Simulation summary

Formula; Symmetry; Functional; Result; experimental value
Pb2LuSbO6; R3; r2SCAN+rVV10; calculated E_g 3.41 eV; -
1T-MnSe2; -; r2SCAN+rVV10; "theoretical density 5.66 g/cm³; energy above the lowest-energy combination of other phases -38 meV/atom; E_coh 3.64 eV per atom; DOS at E_F 0.28 per eV per atom"; -
LuCo4B4; P42/nmc; r2SCAN meta-GGA; ΔH_f -0.44 eV per atom; -
ScNiAs; Pnma; r2SCAN meta-GGA; "shear modulus 76 GPa; elastic modulus 193 GPa"; -
Cs2PtC2; P-3m1; r2SCAN meta-GGA; average volume per atom 29.2 Å^3/atom; volume = 28.71 Å³/atom (diffraction)
LiMnF3; Fddd; r2SCAN meta-GGA; "theoretical density 3.24 g/cm³; energy above the lowest-energy combination of other phases 53 meV/atom; E_coh 4.44 eV per atom"; -
NaCaC2N; Pm; r2SCAN meta-GGA; ΔH_f -0.42 eV per atom; -
Cs2PtCr2S4; Fmmm; DFT (PBE); "maximum local magnetic moment 3.00 Bohr magnetons; net magnetization 0.00 T; min(E_non-FM) − E_FM -168 meV per magnetic atom"; -
Rb5Sc3Mo2S10; C2/m; r2SCAN+rVV10; "maximum local magnetic moment 1.73 Bohr magnetons; net magnetization 0.00 T"; -
Ir2TeBr5; P-1; r2SCAN+D4; average volume per atom 26.2 Å^3/atom; -
CsRbPt; Pnma; DFT (PBE); magnetization M 0.00 μB per atom; -
LiBi2SbO6; P2/c; HSE06 hybrid DFT; magnetization M 0.00 μB per atom; -
KSn2Cl5; I4/mcm; r2SCAN+rVV10; magnetization M 0.00 μB per atom; -
Cs3TbS3; C2/m; r2SCAN meta-GGA; ΔH_f -1.72 eV per atom; -
alpha-MnO(OH); -; PBEsol+DMFT at 600 K, paramagnetic; "maximum DMFT instantaneous local moment √⟨m_z²⟩ 3.99 Bohr magnetons; largest long-lived local moment of the paramagnet along a single axis from dynamical mean-field theory 3.9 Bohr magnetons; DMFT band gap in the paramagnetic phase 2.0 eV"; -
K2NiSe2; Immm; r2SCAN+rVV10; average volume per atom 25.0 Å^3/atom; -
CeRuRh2B; P4/mmm; r2SCAN meta-GGA; ΔH_f -0.66 eV per atom; -
Mg3Hf3Os2In2; P4/mmm; r2SCAN meta-GGA; "theoretical density 9.86 g/cm³; energy above the lowest-energy combination of other phases 61 meV/atom; E_coh 4.87 eV per atom; DOS at E_F 0.46 per eV per atom"; -
LiInGeO4; Pnma; r2SCAN meta-GGA; magnetization M 0.00 μB per atom; -
Rb2FeO4; Pnma; r2SCAN+U; theoretical density 3.78 g/cm³; -
Ni3CoO4; R-3m; r2SCAN meta-GGA; "shear modulus 92 GPa; elastic modulus 241 GPa"; -
Sr3Mn2Sb2Te2; R-3m; r2SCAN meta-GGA; "theoretical density 4.96 g/cm³; energy above the lowest-energy combination of other phases 6 meV/atom; E_coh 3.66 eV per atom"; -
Y4O4BrCl3; P4mm; DFT (PBE); ΔH_f -3.04 eV per atom; -
CoSI; F-43m; r2SCAN+rVV10; "theoretical density 5.40 g/cm³; energy above the lowest-energy combination of other phases 81 meV/atom; E_coh 3.48 eV per atom"; -